First-principles data

PBEsol gives TiNbO$_{4}$ [I$\bar{4}$m2] an atomic volume of 12.1 Å³/atom. EAM (force field) gives WTi$_{2}$ [I4/mmm] (biaxially strained by -0.75% in the (001) plane) (remark: doubtful: it relaxed to a cell whose proportions differ from the given one's by over 8%) an atomic volume of 16.9 Å³/atom. MACE-MPA-0 (machine-learned potential) predicts that GaSbSe$_{3}$ [Immm] has an atomic volume of 24.6 Å³/atom. GFN1-xTB (tight binding) gives AlW6 [Fmmm] an atomic volume of 16.8 Å³/atom. PBE predicts that rock-salt TiN [Fm-3m] (-2% uniaxial strain along [001]) has an atomic volume of 9.5 Å³/atom. Experiment gives unstrained TiN (Fm-3m) a volume of 9.51 Å³/atom (diffraction). GFN1-xTB (tight binding) gives SnGe5 [Imm2] (+2.4% biaxial strain in the (100) plane) an atomic volume of 26.1 Å³/atom. MACE-MPA-0 (machine-learned potential) gives Mn3GaN [Pm-3m] (+1% biaxial strain in the (001) plane) an atomic volume of 11.1 Å³/atom. In the lab, unstrained Mn3GaN (Pm-3m) shows a volume of 11.85 Å³/atom (diffraction). PET-MAD-S 1.6 (machine-learned potential) predicts that B1 AgF (ε_[001] = +2.4%, uniaxial) has an atomic volume of 15.0 Å³/atom. Measurements on unstrained AgF (Fm-3m) find a volume of 14.89 Å³/atom (diffraction). r2SCAN gives ordered PtGe$_{0.25}$Si$_{0.75}$ [Cmc2$_{1}$] (biaxially strained by -1% in the (001) plane) an atomic volume of 15.3 Å³/atom. PBE predicts that Y$_{2}$O$_{3}$ [R$\bar{3}$c] (biaxially strained by -2.4% in the (11$\bar{2}$0) plane) has an atomic volume of 14.3 Å³/atom. In the lab, unstrained Y2O3 (Ia-3) shows a volume of 14.87 Å³/atom (diffraction). EAM (force field) predicts that NiCu [Pm$\bar{3}$m] has an atomic volume of 12.1 Å³/atom. optB88-vdW predicts that cubic GeTe [Fm$\bar{3}$m] has an atomic volume of 28.5 Å³/atom. Measurements on GeTe (Fm-3m) find a volume of 27.16 Å³/atom (diffraction). rVV10 gives GeBiSb$_{3}$Se$_{7}$ [P3m1] an atomic volume of 27.8 Å³/atom. SevenNet-0 (machine-learned potential) gives paraelectric LiNbO$_{3}$ an atomic volume of 11.2 Å³/atom. Experimentally, LiNbO3 (R-3c) has a volume of 10.29 Å³/atom (diffraction). PBEsol+D3 predicts that MgZnO2 [R-3m] has an atomic volume of 9.4 Å³/atom. rSCAN gives rock-salt GeSe [Fm-3m] an atomic volume of 22.1 Å³/atom. Measurements on GeSe (Pnma) find a volume of 22.91 Å³/atom (diffraction). PBE+U gives Cs3GdCl6 [Fm-3m] an atomic volume of 42.4 Å³/atom. LDA predicts that BN [Fmm2] has an atomic volume of 8.6 Å³/atom. Measurements on BN (F-43m) find a volume of 5.91 Å³/atom (diffraction). PBE predicts that NiCu$_{2}$Al [Cmmm] (biaxially strained by +3% in the (010) plane) has an atomic volume of 12.3 Å³/atom. PBE predicts that Al$_{3}$PN$_{2}$ [Cmc2$_{1}$] has an atomic volume of 13.2 Å³/atom. PBEsol predicts that Na$_{2}$MnCoAs$_{2}$ [P$\bar{4}$m2] (biaxially strained by -1.6% in the (110) plane) (remark: doubtful) has an atomic volume of 17.1 Å³/atom. PBEsol gives ordered Sn$_{0.2}$Ge$_{0.8}$Se [Cm] an atomic volume of 22.8 Å³/atom. RPBE+U predicts that rhodochrosite (MnCO3) [R-3c] (remark: not the ground state) has an atomic volume of 11.3 Å³/atom. In the lab, MnCO3 (R-3c) shows a volume of 10.32 Å³/atom (diffraction). PBEsol predicts that In$_{4}$AlP$_{2}$As$_{3}$ [C2] has an atomic volume of 25.9 Å³/atom. PET-OMAD-S (machine-learned potential) predicts that SiO2 [P6222] (-1.5% uniaxial strain along [1-100]) has an atomic volume of 13.8 Å³/atom. In experiments on unstrained SiO2 (P6222), the volume is 13.23 Å³/atom (diffraction). PBEsol predicts that ellisite (Tl$_{3}$AsS$_{3}$) has an atomic volume of 25.6 Å³/atom. Experiment gives it a volume of 26.41 Å³/atom (diffraction). PET-OMat-S (machine-learned potential) gives Zr$_{4}$Al$_{3}$C$_{6}$ [P6$_{3}$/mmc] (ε_[11$\bar{2}$0] = +1%, uniaxial) an atomic volume of 12.5 Å³/atom. PET-OMAD-S (machine-learned potential) predicts that ordered ZnS$_{0.5}$Se$_{0.5}$ [Pmn2$_{1}$] has an atomic volume of 20.7 Å³/atom. PBE predicts that stannite-type Cu$_{2}$CdSnSe$_{4}$ has an atomic volume of 25.8 Å³/atom. In experiments on Cu2CdSnSe4 (I-42m), the volume is 24.26 Å³/atom (diffraction). PET-OMat-S (machine-learned potential) predicts that PdPtNi2Si4 [Pm] (+4.5% uniaxial strain along [010]) has an atomic volume of 13.8 Å³/atom. PBE+U predicts that RbMnCrF$_{6}$ [Imma] has an atomic volume of 16.9 Å³/atom. PBEsol predicts that TiNiGe$_{2}$ [Pmn2$_{1}$] (biaxially strained by -2.25% in the (001) plane) has an atomic volume of 13.9 Å³/atom.